* Ba4CoS5 (Pnma, orthorhombic): r²SCAN heat of formation -2.0 eV per atom
* Nb3Mo2C (P21/m, monoclinic): r²SCAN atomic volume 15 Å³ per atom
* A15 Cr3Ge: GGA-PBEsol volumetric mass density 8.18 g/cc, formation energy with respect to competing phases -145 meV per atom, DOS at the Fermi level 0.75 per eV per atom [experiment: density 7.28 g/cm³ (cubic)]
* Hf3TiN5 (P63/mmc, hexagonal): r²SCAN net magnetization 0.0 μB/atom
* LiCa4Ni3N4 (Pccm, orthorhombic): GGA-PBEsol volumetric mass density 3.81 g/cc, formation energy with respect to competing phases 31 meV per atom, DOS at the Fermi level 0.48 per eV per atom
* Ni2ZrS4 (P63/mmc, hexagonal): r²SCAN+rVV10 atomic volume 17 Å³ per atom
* ZnMo2O7 (P1), temperature: 300: self-consistent phonons (a learned potential corrected by r²SCAN, on DFT's structure as the potential relaxed it when warm) lowest static phonon frequency in the supercell at 300 K (SCPH, r2SCAN-corrected potential) 40 cm⁻¹, static frequency of the softest cell-doubling mode at 300 K (SCPH, r2SCAN-corrected potential) 45 cm⁻¹, static SCPH frequency of the lowest zone-center optical mode at 300 K using an r2SCAN-corrected MLIP 111 cm⁻¹, lowest optical ω_static(Γ), if polar (SCPH, 300 K, r2SCAN-corrected MLP) 111 cm⁻¹, anharmonicity measure σ including zero-point motion at 300 K from SCPH with an r2SCAN-corrected potential 0.23, equilibrium volume at 300 K (SCPH, r2SCAN-corrected MLIP) 13.07 Å³ per atom
* MoRe2Os5C2 (P-6m2): r²SCAN bulk modulus B 411 GPa
* BiRuO4 (C2, monoclinic): HSE theoretical E_g (direct) 1.97 eV
* NaBa3Sc2InAs2O5 (I-4m2, tetragonal), (1 0 1) slab: r²SCAN (remark: may be polar) E_surf 0.8 J/m²
* LaNiB (Cmce, orthorhombic): r²SCAN volumetric mass density 6.83 g/cc, formation energy with respect to competing phases 16 meV per atom, cohesive energy E_c 5.34 eV per atom, DOS at the Fermi level 0.72 per eV per atom
* GdBi3O6 (I-42m, tetragonal): r²SCAN+rVV10 volumetric mass density 8.66 g/cc, formation energy with respect to competing phases 16 meV per atom, cohesive energy E_c 4.86 eV per atom
* CaMnHf2Se6 (R-3m, rhombohedral): r²SCAN volumetric mass density 6.21 g/cc, formation energy with respect to competing phases 313 meV per atom, cohesive energy E_c 4.59 eV per atom, DOS at the Fermi level 0.38 per eV per atom
* EuYBiAuO6 (P-1, triclinic), (2 1 0) slab: r²SCAN E_vac − E_VBM 5.5 eV
* Ge3WN6 (P3m1): r²SCAN theoretical energy gap 1.8 eV
* rutile (TiO2): r²SCAN atomic volume 10 Å³ per atom [experiment: volume 10.39 Å³/atom (300 K, diffraction)]
* BiNbReO6 (R3, rhombohedral): r²SCANh theoretical E_g (direct) 1.73 eV, volumetric mass density 7.79 g/cc, formation energy with respect to competing phases 161 meV per atom
* La7Zr5Os3O28 (R-3m): r²SCAN theoretical energy gap 0.8 eV
* Co2OBr2 (Fddd): r²SCAN+rVV10 heat of formation -0.7 eV per atom
* TeO3 (Im-3, cubic): r²SCAN volumetric mass density 6.02 g/cc, formation energy with respect to competing phases 40 meV per atom, cohesive energy E_c 3.59 eV per atom [experiment: TeO3 (R-3c): density 5.07 g/cm³]
* In2HfGeTe6 (P-62m, hexagonal): r²SCAN+rVV10 volumetric mass density 6.22 g/cc, formation energy with respect to competing phases 278 meV per atom, cohesive energy E_c 3.35 eV per atom, DOS at the Fermi level 0.40 per eV per atom
* SiCO4 (C2, monoclinic): r²SCAN+rVV10 atomic volume 14 Å³ per atom
* MgNiFeSnSe4 (Pmma, orthorhombic): r²SCAN+rVV10 atomic volume 22 Å³ per atom
* Sn2(PO4)F (P21/c), no spin: r²SCAN+rVV10 heat of formation -2.1 eV per atom